First-principles data

- C22H12N2O2S (P-1), P = 1 GPa: SCC-DFTB+LJ (tight binding) theoretical min. direct gap 1.533 eV
- Ba2MgAs2 (Ibam): AM05 theoretical min. direct gap 0.664 eV
- tetradymite-type Bi2Se2Te, uniaxial ε_[0001] = +3.6%, ε⊥ = 0: HSE06+D3 theoretical min. direct gap 1.592 eV, median optical transition energy 3.098 eV, strain energy 2.686 meV per atom, σ (uniaxial, tension positive) 0.582 GPa [experiment: unstrained Bi2Se2Te (alloy, R-3m): band gap 0.25 eV (ARPES at 10-80 K)]
- C4H11NO2S (Pmn2_1), under +1.12% shear between [100] and [001]: evGW0@r²SCAN theoretical min. direct gap 9.836 eV
- ordered Ge0.75Si0.25C (P-6m2): GLLB-SC theoretical min. direct gap 3.106 eV
- Ga2AlAs3 (Cmc21): AM05 theoretical min. direct gap 0.866 eV
- ordered YAl0.25In0.75O3 (P-1): GW (G0W0 from r²SCAN) theoretical min. direct gap 4.989 eV
- BiSeBr (P3m1): DFT (LDA) theoretical min. direct gap 1.216 eV [experiment: BiSeBr (Pnma): smallest direct gap 1.54 eV (film, room-temperature photoluminescence peak)]
- Ba2TiSnO6 (P4/mmm), uniaxial ε_[001] = +1.5%, ε⊥ = 0: DFT-HSE06 theoretical min. direct gap 3.455 eV
- 1T-HfSe2, +1.5% uniaxial strain parallel to [0001]: HSE06+D3 theoretical min. direct gap 2.240 eV, directionally averaged hole effective mass (harmonic mean) 0.264 m_0, strain energy 0.259 meV per atom, σ (uniaxial, tension positive) 0.310 GPa [experiment: unstrained HfSe2 (1T, P-3m1): smallest direct gap 2.02 eV (reflectivity)]
- Al3B3N3SbP2 (P31m), +0.75% isotropic strain within the (0001) plane: DFT-HSE06 theoretical min. direct gap 1.294 eV, median optical transition energy 6.719 eV, strain energy 1.728 meV per atom, mean in-plane stress (negative in compression) 3.071 GPa
- ordered Al2Si1.5Ge0.5O7 (R-3m): DFT-HSE06 theoretical min. direct gap 5.097 eV, median optical transition energy 14.36 eV
- NaCuSe (Cmme), +1% biaxial strain in the (001) plane: WC theoretical min. direct gap 2.079 eV
- ZrAs2O6F2 (P-3m1), -2.4% uniaxial strain parallel to [0001]: rev-vdW-DF2 theoretical min. direct gap 3.481 eV
- Cs2AuBi (Cmcm): DFT-HSE06 theoretical min. direct gap 1.340 eV, directionally averaged hole effective mass (harmonic mean) 1.357 m_0
- Hf2PtNiSi2 (R3m): WC theoretical min. direct gap 1.266 eV